Task: estimate the PBE+U result for a two-dimensional structure of AlOCl (aluminum oxychloride).
Answer: calculated band gap 5.98 eV

Q: What does PBEsol give for ordered HfS1.5Se0.5 [Imm2]?
A: The calculated smallest direct gap is 0.151 eV.

Q: What does SevenNet-0 (machine-learned potential) give for NaLiTe2 [P63/mmc] (at 1.5 GPa)?
A: The volume is 27.3 Å³ per atom.

Q: What does HSE06@PBE give for ZrSi2O6 [C2] (-1% uniaxial strain along [100])?
A: The calculated band gap is 6.87 eV.

Task: estimate the PBE result for Sn2NiPtHf2 [R3m].
Answer: density 11.43 g/cm³, mean distance to the nearest neighbour 2.673 Å, lattice constant a 4.434 Å, lattice constant c 21.72 Å and mean distance from the Hf site to its first shell of neighbours 2.875 Å

Task: estimate the r2SCAN result for Sn2Pb3S5 [C2/m] ([100], [010] shear strain component = +3.38%) (remark: doubtful: the cells may differ in a second way, such as a distortion that only some of them made, so their differences needn't come from the stated change).
Answer: shortest distance from Sn to its first shell of neighbours 2.634 Å

Task: estimate the HSE06@PBE result for YNbO4 (yttrium niobate) [Pmc21].
Answer: calculated smallest direct gap 4.978 eV
In experiments on YNbO4 (monoclinic fergusonite, C2/c), the band gap is 4.56 eV (powder, 300 K, diffuse reflectance).

Q: What does PBEsol give for α-strontium disilicide?
A: The elastic Debye temperature is 353.7 K.
Measurements on it find a Debye temperature of 380 K (polycrystal, from elastic constants, quoted from Hashimoto et al.).